Benchmark for AuCu3-type PuPt3

### Volume
| source | value | notes |
|---|---|---|
| GGA-PBEsol | 16.95 Å³/atom | calculated |
| GGA-PBE | 18 Å³/atom | calculated |
| SevenNet-l3i5 (machine-learned potential) | 17.78 Å³/atom | calculated |
| r²SCAN | 17.72 Å³/atom | calculated |
| experiment | 17.32 Å³/atom | diffraction |

### Band gap
| source | value | notes |
|---|---|---|
| GGA-PBEsol | 0.00 eV | calculated |
| r²SCAN | 0.00 eV | calculated |
| GGA-PBE | 0.00 eV | calculated |
| HSE | 0.00 eV | calculated |
| AM05 | 0.00 eV | calculated |
| LDA (VWN) | 0.00 eV | calculated |
| HSE12s | 0.00 eV | calculated |
| r2SCAN+SOC | 0.00 eV | calculated |
| experiment | 0 eV | AuCu3 type, metallic, no gap |

### Formation energy
| source | value | notes |
|---|---|---|
| GGA-PBE | -0.692 eV/atom | calculated |
| SevenNet-l3i5 (machine-learned potential) | -0.518 eV/atom | calculated |
| r²SCAN | -0.874 eV/atom | calculated |
| experiment | -219 kJ/mol, or -0.568 eV/atom | formation enthalpy, 298 K, Knudsen effusion mass spectrometry |

### Lattice constant a
| source | value | notes |
|---|---|---|
| GGA-PBEsol | 4.078 Å | calculated |
| experiment | 4.105 Å | powder, Debye-Scherrer X-ray diffraction |
| experiment | 4.103 Å | AuCu3 type |
| experiment | 4.107 Å | Cu3Au type |